In experiments on CsPbI3 (Pnma), a = 10.434, b = 4.79, c = 17.761 Å (293 K, diffraction, on the paper's own axes). When black orthorhombic caesium lead triiodide is calculated with optB86b-vdW, the unit-cell parameter a is 9.137 Å, the b-axis lattice constant is 12.490 Å and the c-axis lattice parameter is 8.150 Å.

As measured, Cs3Sb2Br9 (P-3m1) has a = 7.902, c = 9.712 Å (layered vacancy-ordered perovskite, 300 K, powder XRD). We ran HSE06 hybrid DFT on caesium antimony bromide (P-3m1) and found that its unit-cell parameter a is 8.104 Å and its c-axis lattice parameter is 9.871 Å.

We ran r²SCAN0 on RbBiGeS4 (P21/c) and found that its unit-cell parameter a is 6.650 Å, its b-axis lattice constant is 6.962 Å, its c-axis lattice parameter is 18.076 Å and its crystallographic angle β is 108.30 deg.

When Mo2Hf (Fd-3m) is measured, a = 7.555 Å (η, MgCu2 type). When C15 Mo2Hf is calculated with vdW-DF3-opt2, the unit-cell parameter a is 7.523 Å.

As measured, BaTi4O9 (Pmmn) has a = 3.797, b = 14.532, c = 6.294 Å (X-ray powder diffraction, on the paper's own axes). When BT4 (Pmmn) is calculated with r²SCANh, the unit-cell parameter a is 3.776 Å, the b-axis lattice constant is 14.535 Å and the c-axis lattice parameter is 6.303 Å.

Measurements on Ru (P63/mmc) find a = 2.706 Å (close-packed hexagonal, 298 K). We ran optB88-vdW on hcp Ru (P63/mmc) and found that its unit-cell parameter a is 2.724 Å and its c-axis lattice parameter is 4.295 Å.

As measured, Sn4Au (Ccce) has a = 6.547, b = 11.757, c = 6.496 Å (X-ray diffraction, on the paper's own axes). When η-Sn4Au (Ccce) is calculated with optB86b-vdW, the unit-cell parameter a is 6.599 Å, the b-axis lattice constant is 11.813 Å and the c-axis lattice parameter is 6.574 Å.

In the lab, LaIr2 (Fd-3m) shows a = 7.688 Å (C15 Cu2Mg type). We ran r2SCAN meta-GGA on LaIr2 (Fd-3m) and found that its unit-cell parameter a is 7.702 Å.

When In2Li2SiSe6 (Cc) is measured, a = 12.621, b = 7.379, c = 12.58 Å (single crystal, 296 K, single-crystal diffraction, on the paper's own axes). We ran DFT (PBEsol) on In2Li2SiSe6 (Cc) and found that its unit-cell parameter a is 12.610 Å, its b-axis lattice constant is 7.354 Å, its c-axis lattice parameter is 12.563 Å and its crystallographic angle β is 110.11 deg.

Experiment gives ZrNi5 (F-43m) a = 6.702 Å (C15b). We ran revPBE+D3 on AuBe5-type ZrNi5 (F-43m) and found that its unit-cell parameter a is 6.603 Å.

As measured, Ca2ZnSi2O7 (P-421m) has a = 7.87, c = 5.01 Å (melilite, 298 K, X-ray diffraction). When Ca2ZnSi2O7 (P-421m) is calculated with r2SCAN meta-GGA, the unit-cell parameter a is 7.810 Å and the c-axis lattice parameter is 4.992 Å.

Measurements on SiP2 (Pa-3) find a = 5.704 Å (cubic pyrite-type, powder X-ray diffraction). When pyrite-type SiP2 (Pa-3) is calculated with BEEF-vdW, the unit-cell parameter a is 5.737 Å.

As measured, AgTe (Pnma) has a = 20.1, b = 8.882, c = 4.614 Å (diffraction, on the paper's own axes). When empressite (AgTe) is calculated with BEEF-vdW, the unit-cell parameter a is 20.576 Å, the b-axis lattice constant is 9.040 Å and the c-axis lattice parameter is 4.895 Å.

Experimentally, MnTe2 (Pa-3) has a = 6.94 Å (cP12). We ran optB88-vdW on pyrite-type manganese ditelluride (Pa-3) and found that its unit-cell parameter a is 6.654 Å.

In experiments on Hg2SO4 (P2/c), a = 6.277, b = 4.429, c = 8.36 Å (single crystal, 295 K, single-crystal X-ray diffraction, on the paper's own axes). We ran HSEsol on dimercury sulfate (P2/c) and found that its unit-cell parameter a is 6.249 Å, its b-axis lattice constant is 4.475 Å, its c-axis lattice parameter is 8.342 Å and its crystallographic angle β is 92.69 deg.

In the lab, Fe2Nb (P63/mmc) shows a = 4.838, c = 7.889 Å (MgZn2 type (C14)). When C14 Laves phase Fe2Nb is calculated with PBE+D3, the unit-cell parameter a is 4.721 Å and the c-axis lattice parameter is 7.780 Å.

When CsBa2SnS4Cl (P21/c) is calculated with vdW-DF2, the unit-cell parameter a is 10.225 Å, the b-axis lattice constant is 9.129 Å, the c-axis lattice parameter is 12.954 Å and the crystallographic angle β is 90.91 deg.

Measurements on YbNaS2 (R-3m) find a = 3.895, c = 19.831 Å (rhombohedral alpha-NaFeO2 delafossite, hexagonal setting, X-ray diffraction). When YbNaS2 (R-3m) is calculated with BEEF-vdW, the unit-cell parameter a is 3.999 Å and the c-axis lattice parameter is 19.843 Å.

Measurements on Sb2S3 (Pnma) find a = 11.292, b = 3.828, c = 11.205 Å (128 K, diffraction, on the paper's own axes). We ran HSEsol on stibnite Sb2S3 (Pnma) and found that its unit-cell parameter a is 11.452 Å, its b-axis lattice constant is 3.801 Å and its c-axis lattice parameter is 11.118 Å.

Experiment gives V5Ge3 (I4/mcm) a = 9.55, c = 4.83 Å (W5Si3 type). When V5Ge3 (I4/mcm) is calculated with revPBE+D3, the unit-cell parameter a is 9.400 Å and the c-axis lattice parameter is 4.730 Å.

In experiments on BiI3 (R-3), a = 7.5 Å. When rhombohedral bismuth(III) iodide (R-3) is calculated with r²SCAN+rVV10, the unit-cell parameter a is 7.550 Å and the c-axis lattice parameter is 20.871 Å.

Measurements on NiWO4 (P2/c) find a = 4.599, b = 5.661, c = 4.907 Å (powder, on the paper's own axes). When wolframite-type nickel tungsten oxide is calculated with r2SCAN meta-GGA, the unit-cell parameter a is 4.583 Å, the b-axis lattice constant is 5.661 Å, the c-axis lattice parameter is 4.903 Å and the crystallographic angle β is 89.84 deg.

In the lab, Ba2HgS5 (Pnma) shows a = 12.19, b = 8.677, c = 8.371 Å (293 K, diffraction, on the paper's own axes). We ran revPBE+D3 on Ba2HgS5 (Pnma) and found that its unit-cell parameter a is 12.163 Å, its b-axis lattice constant is 8.521 Å and its c-axis lattice parameter is 8.274 Å.

When Sn2K2S5 (C2/c) is calculated with HSE06+D3, the unit-cell parameter a is 10.960 Å, the b-axis lattice constant is 7.572 Å, the c-axis lattice parameter is 11.468 Å and the crystallographic angle β is 108.11 deg.

When VMg2BiO6 (Pnma) is calculated with PBE0, the unit-cell parameter a is 12.317 Å, the b-axis lattice constant is 5.440 Å and the c-axis lattice parameter is 7.908 Å.

In experiments on Cu3PS4 (Pmn21), a = 7.289, b = 6.334, c = 6.083 Å (single crystal, 296 K, single-crystal XRD, on the paper's own axes). When enargite-type copper(I) tetrathiophosphate is calculated with r²SCAN0, the unit-cell parameter a is 7.259 Å, the b-axis lattice constant is 6.314 Å and the c-axis lattice parameter is 6.058 Å.

In experiments on InF3 (R-3c), a = 5.419, c = 14.43 Å (VF3 type). When indium trifluoride (R-3c) is calculated with rVV10, the unit-cell parameter a is 5.215 Å and the c-axis lattice parameter is 14.876 Å.

Experimentally, MnSO4 (Cmcm) has a = 5.267, b = 8.046, c = 6.848 Å (diffraction, on the paper's own axes). We ran PBE+U on alpha-manganous sulfate and found that its unit-cell parameter a is 5.331 Å, its b-axis lattice constant is 8.244 Å and its c-axis lattice parameter is 7.007 Å.

We ran r²SCANh on Ba3Sr2Ti5O15 (C2/m) and found that its unit-cell parameter a is 16.742 Å, its b-axis lattice constant is 5.585 Å, its c-axis lattice parameter is 6.841 Å and its crystallographic angle β is 105.80 deg.

When beta-tripotassium hexafluoroaluminate (I4/m) is calculated with optB88-vdW, the unit-cell parameter a is 13.297 Å and the c-axis lattice parameter is 8.597 Å.

Measurements on RuO2 (Pa-3) find a = 4.859 Å (time-of-flight neutron powder diffraction). We ran BLYP on pyrite-type ruthenia and found that its unit-cell parameter a is 4.937 Å.

Experiment gives CsPbCl3 (Pm-3m) a = 5.605 Å (perovskite, high-temperature form, above 47 C). When cubic CsPbCl3 (Pm-3m) is calculated with vdW-DF3-opt2, the unit-cell parameter a is 5.636 Å.